PBE+rVV10L gives ScAlN$_{2}$ [#156] (fixed GaAlN$_{2}$ cell) a calculated E$_{g}$ of 3.0 eV.
HSE06 gives InGa$_{4}$As$_{5}$ [#160] (under 8 GPa) a calculated E$_{g}$ of 1.5 eV. When Ga0.8In0.2As (alloy, F-43m) is measured, the band gap is 1.13 eV (film, 300 K, direct, epitaxial single crystal on (100) GaAs, n = 1e17 to 1e18 cm-3, electroreflectance).
HSE06@PBE gives 4H-silicon carbide [#186] ((0001)-plane biaxial strain: -0.75%) a calculated E$_{g}$ of 3.1 eV. As measured, unstrained SiC (4H, P63mc) has a band gap of 3.25 eV (298 K).
PBEsol predicts that Li4CoCuIn2 [R3m] (-0.75% biaxial strain in the (11-20) plane) has a calculated E$_{g}$ of 0.0 eV.
LDA predicts that a freestanding sheet of BiNbSe$_{4}$ (uniaxial strain of +1.5% in the sheet plane, transverse to the shortest primitive vector) has a calculated E$_{g}$ of 0.0 eV.
PBEsol predicts that GaSb [I-4m2] (-2.25% uniaxial strain along [110], other dimensions held) has a calculated E$_{g}$ of 0.0 eV. Experiment gives unstrained GaSb (zincblende, F-43m) a band gap of 0.73 eV (300 K).
HSE06@PBE gives PbCdS$_{2}$ [#156] (fixed PbCdSe$_{2}$ cell) a calculated E$_{g}$ of 2.1 eV.
PBEsol predicts that Cr$_{3}$SnO$_{8}$ [#12] (under 6 GPa) has a calculated E$_{g}$ of 0.0 eV.
PBEsol predicts that Sb$_{5}$GaN$_{4}$As$_{2}$ [#157] has a calculated E$_{g}$ of 0.0 eV.
PBE+D4 predicts that Zn$_{2}$Cl$_{3}$Br [#156] has a calculated E$_{g}$ of 3.2 eV.
PBE gives yttrium niobate (YNbO$_{4}$) [#4] (+1.5% axial strain in the [001] direction) a calculated E$_{g}$ of 2.7 eV. When unstrained YNbO4 (C2/c) is measured, the optical gap is 4.3 eV (luminescence excitation spectrum).
PBE predicts that Sr$_{2}$HfSnO$_{6}$ [#87] has a calculated E$_{g}$ of 4.2 eV.
LDA gives ZrSSe [#156] a calculated E$_{g}$ of 0.4 eV. When ZrSSe (P-3m1) is measured, the band gap is 1.46 eV (single crystal, n-type, approximate).
mBJ gives WV$_{2}$MoO$_{10}$ [#81] (-1% axial strain in the [100] direction) a calculated E$_{g}$ of 2.1 eV.
PW91 gives YScInN$_{3}$ [#156] (+3% biaxial strain parallel to (0001), zero out-of-plane strain) a calculated E$_{g}$ of 1.2 eV.
GLLB-SC predicts that M'-type yttrium tantalate (+2% axial strain in the [010] direction) has a calculated E$_{g}$ of 6.8 eV. When YTaO4 (P2/c) is measured, the optical gap is 5.1 eV (at an unstated temperature, from absorption and luminescence, on a powder).
r2SCAN gives MgPdTe$_{4}$ [#14] ((010)-plane biaxial strain: +0.5%) a calculated E$_{g}$ of 0.0 eV.
HSE06@PBE predicts that Cd$_{2}$Zn$_{2}$Se$_{3}$Te [#25] has a calculated E$_{g}$ of 1.1 eV.
PBEsol predicts that MnFeNi$_{6}$ [#123] ((100)-plane biaxial strain: +1.5%) has a calculated E$_{g}$ of 0.0 eV.
GW (G0W0 from PBEsol) gives ZrHfO4 [P-4m2] (+1% biaxial strain in the (001) plane) a calculated E$_{g}$ of 5.8 eV.
HSE06@PBE gives WSSe [#164] ((0001)-plane biaxial strain: -1.2%) a calculated E$_{g}$ of 1.2 eV. Experimentally, WSSe (P3m1) has an optical gap of 1.89 eV (film, 1 layer, 4 K, reflectance contrast and photoluminescence).
GW (G0W0 from PBE) predicts that tungsten ditelluride (WTe$_{2}$) [#160] has a calculated E$_{g}$ of 1.2 eV. In experiments on WTe2 (1T', 6-layer polytype), the band gap is 0.06 eV (quantum spin Hall monolayer on bilayer graphene/6H-SiC, scanning tunneling spectroscopy).
LDA gives LaPb$_{2}$TaO$_{6}$ [#146] a calculated E$_{g}$ of 2.3 eV.
PBE gives Cd$_{3}$S$_{2}$Se [#156] a calculated E$_{g}$ of 0.7 eV.
PBE predicts that indium monosulfide (InS) [#216] has a calculated E$_{g}$ of 0.0 eV. In the lab, InS (orthorhombic, Pnnm) shows a band gap of 2.07 eV (4.2 K).
PBEsol predicts that NiPt [#166] ((0001)-plane biaxial strain: +2%) has a calculated E$_{g}$ of 0.0 eV. Experiment gives unstrained Pt0.5Ni0.5 (alloy, disordered fcc, Fm-3m) a band gap of 0 eV (a metal, no gap).
HSE06@PBE gives Mo$_{4}$SSe$_{7}$ [#6] (+1.2% axial strain in the [100] direction) a calculated E$_{g}$ of 1.1 eV.
HSE06@PBE predicts that GeSiN$_{2}$O [#9] ((010)-plane biaxial strain: -1.5%) has a calculated E$_{g}$ of 5.6 eV.
LDA gives GeSiCSn [#8] (under 5 GPa) a calculated E$_{g}$ of 0.0 eV.
GW (G0W0 from PBEsol) predicts that magnesium oxide (MgO) ((001)-plane biaxial strain: +1.2%) has a calculated E$_{g}$ of 6.7 eV. As measured, unstrained MgO (rock-salt, Fm-3m) has a band gap of 8.0 eV (approximate value).
PBEsol predicts that In$_{2}$Ga$_{2}$P$_{3}$As [#160] (-1.5% axial strain in the [0001] direction) has a calculated E$_{g}$ of 0.3 eV.
r2SCAN gives VPt3Se8 [P2/m] a calculated E$_{g}$ of 0.0 eV.